Computed values

Compound	Symmetry	System	Method	Remark	Result	experiment
In2CF2	P-3m1	-	HSE06	-	computed lowest direct bandgap 0.406 eV	-
monoclinic ordered PdSeI₀.₅Br₁.₅	Pm	-	HSE06	-	computed lowest direct bandgap 0.992 eV	-
cubic LiNaSe	F4̄3m	-	WC	-	computed lowest direct bandgap 2.428 eV	-
orthorhombic SnPb₂STeSe	Imm2	-	HSE06	-	computed lowest direct bandgap 0.520 eV	-
Li2MgCdP2	P-4m2	-	GGA-PBEsol	-	computed lowest direct bandgap 1.457 eV	-
trigonal Al₂BPAs₂	P3m1	-	HSE06	-	computed lowest direct bandgap 1.126 eV	-
rhombohedral IrLiS₂	R3̄m	-	LDA	-	computed lowest direct bandgap 1.000 eV	-
monoclinic AlB₃N₄	Pm	-1.5% [001] uniaxial strain	DD-PBE0	-	computed lowest direct bandgap 5.203 eV	-
tetragonal Al₂CS	P4̄m2	-	PBE0	-	computed lowest direct bandgap 2.919 eV	-
tetragonal AlIn₂P₂As	I4̄m2	under 2 GPa	DD-RSH-CAM	-	computed lowest direct bandgap 1.784 eV	-
tetragonal ordered Sc₀.₅Al₀.₅N	P4̄m2	under 8 GPa	HSE06	-	computed lowest direct bandgap 4.213 eV	-
monoclinic ZrSe₃ (zirconium triselenide)	P2₁/m	uniaxial ε_[010] = +2%, ε⊥ = 0	GFN1-xTB (tight binding)	doubtful: the gap is so narrow that the bands may be crossed or inverted	computed lowest direct bandgap 0.499 eV	-
trigonal BeMgAsH	P3m1	at the lattice parameters of MgBePH	MN15-L	doubtful: the gap is so narrow that the bands may be crossed or inverted	computed lowest direct bandgap 3.309 eV	-
monoclinic PtSn₂S₃Se₃	Cm	-	DD-r²SCANH	-	computed lowest direct bandgap 1.964 eV	-
trigonal Al₃Ga₂InAs₆	P3m1	under biaxial strain of +1.5% in the (0001) plane	DD-r²SCANH	-	computed lowest direct bandgap 1.319 eV	-
wurtzite aluminum monophosphide	P6₃mc	biaxially strained by +1.6% in the (0001) plane, cell otherwise fixed	r²SCAN50	-	computed lowest direct bandgap 5.302 eV	unstrained AlP (zincblende, F-43m): smallest direct gap 3.63 eV (at zone centre, extrapolated to 0 K)
monoclinic ScSbSeTe₂	C2/m	-	HSE06+D3(BJ)	-	computed lowest direct bandgap 1.156 eV; directional harmonic mean hole mass ⟨1/mh*⟩⁻¹ 0.263 mₑ	-
orthorhombic ordered Mg₀.₅Cd₀.₂₅Zn₀.₂₅Te	Pmm2	-	evGW0@r²SCAN	-	computed lowest direct bandgap 2.811 eV	-
orthorhombic PbSr₃S₄	Pmmm	at the lattice parameters of Sr₃PbSe₄	HSE06	-	computed lowest direct bandgap 3.023 eV	-
orthorhombic ordered AlP₀.₆As₀.₄	Imm2	-	r²SCAN+D3(BJ)	-	computed lowest direct bandgap 1.791 eV	-
orthorhombic TaSr₃N₃	Cmcm	at the lattice parameters of Ca₃TaN₃	r²SCAN	-	computed lowest direct bandgap 1.512 eV	-
B1 aluminium nitride	-	-0.8% [111] uniaxial strain	r²SCAN	-	computed lowest direct bandgap 6.641 eV	AlN (F-43m): smallest direct gap 5.93 eV (film, spectroscopic ellipsometry)
K4Na2PSb	P-6m2	-	HSE06	-	computed lowest direct bandgap 0.806 eV	-
cubic CdCaRb₂F₆	Fm3̄m	-	PBEsol0	-	computed lowest direct bandgap 8.216 eV	-